First-principles data

C (Fd-3m), -1.5% biaxial strain in the (001) plane
functional: r²SCAN+D3(BJ)-ATM
static relative permittivity: 5.7
lab value: C (diamond, Fd-3m): static permittivity = 5.5 (undoped)

rocksalt cesium bromide, -3% biaxial strain in the (001) plane
functional: r²SCAN
remark: without LO-TO splitting
highest Γ-point phonon frequency: 93 cm⁻¹
lab value: unstrained CsBr (Pm-3m): highest zone-centre phonon = 76.39 cm⁻¹ (measured phonon dispersion)

monoclinic Pt₃MgN₃F₃ (Pm), -1% biaxial strain in the (001) plane
functional: PET-MAD-S 1.6 (machine-learned potential)
atomic volume: 13.3 Å3/atom

tetragonal Al₂YLaO₆ (P4/mmm), +0.8% uniaxial strain along [001]
functional: r²SCAN
theoretical minimum vertical band gap: 3.716 eV

hexagonal cesium magnesium chloride (P6₃/mmc), +1% biaxial strain in the (0001) plane
functional: GGA-PBE
out-of-plane strain ε⊥ for the (0001) orientation: -0.140 %

cubic FeZn₂Si (Fm3̄m), at 12 GPa
functional: DFT-LDA
remark: doubtful
atomic volume: 11.3 Å3/atom

hexagonal MoNbN₂ (P6̄m2)
functional: GGA-PBE
remark: without LO-TO splitting
highest Γ-point phonon frequency: 556 cm⁻¹

monoclinic BiPb (C2/m), -0.8% biaxial strain in the (001) plane
functional: PET-OMAD-S (machine-learned potential)
remark: doubtful: it relaxed to a cell whose proportions differ from the given one's by over 8%
ΔE vs. the undeformed cell: 0.714 meV/atom
direction-averaged in-plane stress σip (positive for tension): -0.436 GPa

Tl4CuCrF8 (P4/mmm)
functional: PBE+U
enthalpy of formation: -2.18 eV atom⁻¹

rhombohedral VKSe₂ (R3m)
functional: rSCAN
density of states within about 0.2 eV of the Fermi energy: 0.983 states/eV per atom
average Fermi velocity: 0.980 10⁵ m/s
spin polarization P close to the Fermi level: 100 %
maximum site-projected spin moment: 1.961 μB

IrCoSi2 (P21), +1% biaxial strain in the (001) plane
functional: MACE-MPA-0 (machine-learned potential)
ΔE vs. the undeformed cell: 2.446 meV/atom
direction-averaged in-plane stress σip (positive for tension): 3.192 GPa

monoclinic MoRe₃S₅Se₃ (Pm)
functional: PBE+D3(BJ)
average of the 6 shortest interatomic distances from the Re site: 2.439 Å

orthorhombic WV₃O₈ (Cmmm)
functional: optB86b-vdW
net magnetization: 0.41 μ_B/atom

tetragonal Nb₅S₄ (I4/m)
functional: DFT-LDA
density of states within about 0.2 eV of the Fermi energy: 0.545 states/eV per atom

tetragonal rubidium azide (P4/mmm)
functional: GGA-PBEsol
frequency of the lowest Γ-point optical mode (negative values denote imaginary frequencies): 99.04 cm⁻¹
average ε∞: 2.537
long-wavelength refractive index n∞ averaged over polarisation directions: 1.593
linear birefringence (e-ray index minus o-ray index): 0.412

trigonal In₂BiScO₆ (P3̄m1)
functional: MACE-MPA-0 (machine-learned potential)
shear modulus (VRH average): 46.79 GPa
Young's modulus E in the Hill approximation: 126.2 GPa
elastic stiffness constant C11: 204.6 GPa
elastic stiffness constant C12: 131.6 GPa
elastic stiffness constant C13: 101.6 GPa
elastic stiffness constant C33: 183.8 GPa

spinel magnesium gallate (Fd3̄m), at 1.5 GPa
functional: GGA-PBE
atomic volume: 10.9 Å3/atom

cubic Pt₃PdTi₄Ge₄ (P4̄3m)
functional: PET-MAD-S 1.6 (machine-learned potential)
frequency of the lowest Γ-point optical mode (negative values denote imaginary frequencies): 102.8 cm⁻¹

Ga2Al3Sb5 (I-4m2)
functional: r²SCAN
theoretical band gap Eg: 0.95 eV

rhombohedral Ga₃InAsSb₃ (R3m)
functional: PET-OMAD-S (machine-learned potential)
incompressibility: 49 GPa

beta-FeB₄O₇
functional: PBE+U
enthalpy of formation: -2.60 eV atom⁻¹

cubic InAgPdRe (F4̄3m)
functional: GGA-PBEsol
net magnetization: 0.53 μ_B/atom

hexagonal GeV₄O₇ (P6₃)
functional: PBE+U
atomic volume: 11.5 Å3/atom

orthorhombic Ni₂CoMn (Pmmm)
functional: PET-OMat-S (machine-learned potential)
atomic volume: 11.4 Å3/atom